Calculated properties

titanite-type CaGe$_2$O$_5$ (C2/c) by GLLB-SC => average electron effective mass 0.39 m0
Al$_3$Cu$_7$Ru$_2$ (I$\bar{4}$m2) by BEEF-vdW => N(E) within ~0.4 eV of E$_F$ 0.446 states/eV per atom, spin polarization near E$_F$ -4.88 %, maximum local spin moment 0.296 μB
As$_4$IrRh$_3$Zr$_4$ (P$\bar{4}$3m) by MN15-L => orientationally averaged effective hole mass (harmonic average) 0.352 m0
alpha-arsenic telluride (C2/m), biaxially strained by -1.6% in the (100) plane by rev-vdW-DF2 => V/N 28 Å³ per atom; vs expt.: unstrained As2Te3 (C2/m): volume = 28.35 Å³/atom (300 K, diffraction)
AlO$_4$W (C2/m) by HSE => calculated electronic band gap 2.3 eV
HfS$_3$Se$_5$Zr$_3$ (Cm) by PET-OMat-S+D3(BJ) (machine-learned potential) => incompressibility 40 GPa
Al$_{11}$Cr$_4$ (P$\bar{1}$) by MACE-MPA-0 (machine-learned potential) => V/N 15 Å³ per atom
In$_2$N$_5$Sc$_3$ (R3m) by MACE-MPA-0 (machine-learned potential) => elastic constant C$_{44}$ 35.53 GPa, Poisson's ratio ν$_H$ in the Hill approximation 0.348, aggregate compressional wave velocity V$_P$ 6.113 km s⁻¹, polycrystalline transverse sound velocity 2.954 km s⁻¹, θ$_D$ from the mean sound velocity 398.4 K